crystal; symmetry; system; functional; cell volume per atom [A^3/atom]; experiment
TaNF₂; Pnma; -; r2SCAN+rVV10; 12.8; -
PtTiO₄; P2₁/c; non-spin-polarized; r²SCAN; 10.6; -
LiCoO2; Pna21; -; r2SCAN+U; 10.8; LiCoO2 (R-3m): volume = 8.06 Å³/atom (diffraction)
CaMn₂Co₅; R3m; -; r²SCAN; 15.5; -
SnPO₃Cl₃; C2/m; -; r²SCAN; 21.6; -
ordered Ta₀.₆Nb₀.₄Ir₃; R3̄m; -; r²SCAN; 14.8; -
MgScSbO₅; Cc; -; r2SCAN+rVV10; 11.5; -
NiAg₃; P4/nmm; -; r²SCAN; 15.6; -
Zn₂GaAlSb₂Se₂; P2₁; -; r2SCAN+rVV10; 25.5; -
AlTi₂N₃; P6₃/mmc; -; r²SCAN; 9.2; -
YScZrO₅; P31m; -; r²SCAN; 12.6; -
TiMnSi2; Pbam; -; r²SCAN; 13.2; -
GeSeS₃; P1; -; r2SCAN+rVV10; 25.1; -
TiNb₂Fe₆Sn₃; Immm; -; r²SCAN; 14.8; -
TlYbZnCl7; P-1; -; r²SCAN; 29.6; -
Li2C2O4·10H2O; P-1; -; r2SCAN+rVV10; 7.6; -